Calculated properties

chalcopyrite CGSe (space group I-42d, No. 122)
functional: r2SCAN
remark: without LO-TO splitting
top zone-centre optical mode: 245 cm^-1
experimental value: highest zone-centre phonon 257 cm⁻¹ (polarised infrared reflectivity)

Na2CaGeCl6 (space group R3, No. 146), (0001) in-plane biaxial strain of -2.25%
functional: r2SCAN
remark: without LO-TO splitting
top zone-centre optical mode: 245 cm^-1

CoAuBi3 (space group P2_1/m, No. 11), +2% biaxial (001) strain at constant perpendicular cell length
functional: PET-OMat-S (machine-learned potential)
remark: without LO-TO splitting
top zone-centre optical mode: 192 cm^-1

K4GaBr5 (space group I4, No. 79), (001) in-plane biaxial strain of +2%
functional: PBEsol
remark: without LO-TO splitting
top zone-centre optical mode: 129 cm^-1

ordered Si0.4Ge0.6 (space group R3m, No. 160)
functional: r2SCAN
remark: without LO-TO splitting
top zone-centre optical mode: 474 cm^-1

HgPb3Se3Te (space group R3m)
functional: HSE06
remark: without LO-TO splitting
top zone-centre optical mode: 170 cm^-1

CaLaCu4 (space group Imm2)
functional: PET-OMat-S (machine-learned potential)
remark: without LO-TO splitting
top zone-centre optical mode: 189 cm^-1

CdBe5S5Se (space group P3m1, No. 156)
functional: PBEsol
remark: without LO-TO splitting
top zone-centre optical mode: 644 cm^-1

HfTi2GeC4 (space group P3m1, No. 156)
functional: BEEF-vdW
remark: without LO-TO splitting
top zone-centre optical mode: 690 cm^-1

SrSnO3 (strontium tin oxide) (space group Imma, No. 74)
functional: r2SCAN
remark: without LO-TO splitting
top zone-centre optical mode: 764 cm^-1

Ti2RhPtSi2 (space group P-6m2, No. 187), keeping the Ti2RhPtGa2 lattice
functional: PBEsol
remark: without LO-TO splitting
top zone-centre optical mode: 300 cm^-1

ordered Cd0.25Zn0.75Te0.25Se0.75 (space group Pm, No. 6)
functional: Stillinger-Weber (force field)
remark: without LO-TO splitting
top zone-centre optical mode: 321 cm^-1

ordered In0.2Ga0.8As (space group I-4m2, No. 119), keeping the InGa4P5 lattice
functional: r2SCAN
remark: without LO-TO splitting
top zone-centre optical mode: 308 cm^-1

BaV2PdO8 (space group P-3, No. 147), (11-20) in-plane biaxial strain of -2%
functional: r2SCAN
remark: without LO-TO splitting
top zone-centre optical mode: 949 cm^-1

Cd3Hg2Zn2Se7 (space group R3m, No. 160)
functional: PBEsol
remark: without LO-TO splitting
top zone-centre optical mode: 221 cm^-1

Lu2Se3 (lutetium sesquiselenide) (space group R-3c, No. 167)
functional: PET-MAD-S 1.6 (machine-learned potential)
remark: without LO-TO splitting
top zone-centre optical mode: 200 cm^-1